Calculated properties

## ScH2Cl (space group P6/mmm), (11-20) facet, film thickness 3.6 Å
LDA results
ionization potential (IP): 6.47 eV

## ZnSn2O5 (space group Cmcm), (001) facet, film thickness 5.2 Å
PBE results
ionization potential (IP): 6.12 eV

## MgZnO2 (space group Pmc21), (010) facet, film thickness 16.8 Å
PBEsol results
ionization potential (IP): 5.19 eV

## aluminum nitride (AlN), 2D sheet
PBE+D3 results
ionization potential (IP): 5.23 eV

## germanium (Ge), (111) facet, 19.7 Å film with H-terminated surfaces
r²SCAN results
ionization potential (IP): 4.47 eV

## 3R-gallium selenide, 2D sheet, 1-layer-thick film
HSE06@PBE results
ionization potential (IP): 6.32 eV
lab value: GaSe (P-6m2): ionisation energy 5.4 eV (ultraviolet photoemission in ultrahigh vacuum)

## hexagonal La2O3 (space group P-3m1), (0001) surface, 12.1 Å film
HSE06@PBE results
ionization potential (IP): 6.62 eV

## La4N3H3 (space group P2/m), (100) surface, 12.0 Å film
PBE results
ionization potential (IP): 3.63 eV

## 3R-tungsten disulfide, 2D sheet, 2 ML
PBE0@PBE results
remark: doubtful
ionization potential (IP): 5.79 eV
lab value: WS2 (R3m): ionisation energy 5.74 eV (film, 1 layer)

## Hg3AsSe4I (space group P63mc), 2D sheet, 1-layer-thick film
LDA results
remark: doubtful
ionization potential (IP): 5.95 eV

## InAlN2 (space group P3m1), (11-20) surface, 6.6 Å film
PBE results
ionization potential (IP): 5.39 eV

## AgCl (space group P63mc), (10-10) surface, 3.6 Å film
PBE results
ionization potential (IP): 5.53 eV
lab value: AgCl (Fm-3m): ionisation energy 6 eV (photoemission threshold)

## InGaSe2 (space group P3m1), 2D sheet, 1-layer-thick film
PBEsol+D3 results
remark: doubtful
ionization potential (IP): 5.88 eV

## 4H-silicon carbide, (10-10) facet, 5.3 Å film with H-terminated surfaces
HSE06@PBE results
ionization potential (IP): 5.73 eV

## WMo3S8 (space group Cm), 2D sheet, 1-layer-thick film
PBE results
ionization potential (IP): 5.90 eV

## GeSi5 (space group Imm2), (100) surface, 3.9 Å film, hydrogen-capped
PBEsol results
ionization potential (IP): 5.04 eV